First-principles data

Au1 Co4 Sc1 [F-43m] by SevenNet-0 (machine-learned potential) (remark: without LO-TO splitting) => top optical phonon 312 cm⁻¹
In3GaTeS3 [Pm], +1% biaxial strain in the (001) plane by DFT-r2SCAN (remark: without LO-TO splitting) => top optical phonon 337 cm⁻¹
MgPt2Zn3 [P6/mmm] by DFT-PBEsol (remark: without LO-TO splitting) => top optical phonon 292 cm⁻¹
Cs1 F1 H2 Sr1 [P4/mmm] by PET-MAD-S 1.6+D3(BJ) (machine-learned potential) (remark: without LO-TO splitting) => top optical phonon 1092 cm⁻¹
ordered Zr0.5Ti0.5GeO4 [Immm], at 2.5 GPa by DFT-PBEsol (remark: without LO-TO splitting) => top optical phonon 819 cm⁻¹
HfGa2Al [I4/mmm] by PET-OMat-S (machine-learned potential) (remark: without LO-TO splitting) => top optical phonon 310 cm⁻¹
W2Pt [I4/mcm], on the lattice of W2Co by MACE-MPA-0 (machine-learned potential) (remark: without LO-TO splitting) => top optical phonon 374 cm⁻¹
Cu1 Hf2 Ir1 [Fm-3m], in the unit cell of Hf2FeCu by DFT-PBEsol (remark: without LO-TO splitting) => top optical phonon 171 cm⁻¹
N3 Y1 Zr2 [P-3m1] by DFT-HSE06 (remark: without LO-TO splitting) => top optical phonon 501 cm⁻¹
Rh9 Ta2 Zr1 [P-3m1], +1% uniaxial strain parallel to [11-20] by PET-OMat-S (machine-learned potential) (remark: without LO-TO splitting) => top optical phonon 235 cm⁻¹
Ag1 La1 Se4 Sr2 [P2/m] by PET-OMat-S (machine-learned potential) (remark: without LO-TO splitting) => top optical phonon 168 cm⁻¹
cubic BaFeO3 by DFT-r2SCAN (remark: without LO-TO splitting) => top optical phonon 448 cm⁻¹
Bi1 Ga1 Mg2 O6 [R3] by SevenNet-l3i5 (machine-learned potential) (remark: without LO-TO splitting) => top optical phonon 583 cm⁻¹
As1 In3 P3 Sb1 [Amm2] by DFT-PBEsol (remark: without LO-TO splitting) => top optical phonon 340 cm⁻¹
Ag1 Si1 Sr1 [P6_3/mmc] by WC (remark: without LO-TO splitting) => top optical phonon 282 cm⁻¹
Br5 I1 K2 Zr1 [I4mm] by DFT-HSE06 (remark: without LO-TO splitting) => top optical phonon 232 cm⁻¹
Cd3ZnSe4 [R3m], at 1 GPa by DFT-r2SCAN (remark: without LO-TO splitting) => top optical phonon 227 cm⁻¹
Au1 F1 Ra1 Se1 [P4/nmm] by PET-MAD-S 1.6 (machine-learned potential) (remark: without LO-TO splitting) => top optical phonon 240 cm⁻¹
Ge1 Mg1 S2 [P6_3mc] by rVV10 (remark: without LO-TO splitting) => top optical phonon 375 cm⁻¹
TaVPt6 [Cmmm], +2.4% biaxial strain in the (001) plane, other dimensions held by DFT-PBEsol (remark: without LO-TO splitting) => top optical phonon 181 cm⁻¹
Al5 As5 Bi2 Ga2 [R3m] by PET-OMat-S (machine-learned potential) (remark: without LO-TO splitting) => top optical phonon 359 cm⁻¹
9R-barium ruthenate [R-3m], +1.6% uniaxial strain parallel to [0001] by DFT-PBEsol (remark: without LO-TO splitting) => top optical phonon 651 cm⁻¹ [expt.: unstrained BaRuO3 (9-layer polytype, R-3m): highest zone-centre phonon = 625 cm⁻¹ (single crystal, 300 K, Raman scattering)]
Cd4 Cs1 P3 [P4/mmm] by DFT-PBEsol (remark: without LO-TO splitting) => top optical phonon 264 cm⁻¹
B1 K1 N2 Na2 [I4/mmm] by DFT-PBEsol (remark: without LO-TO splitting) => top optical phonon 1660 cm⁻¹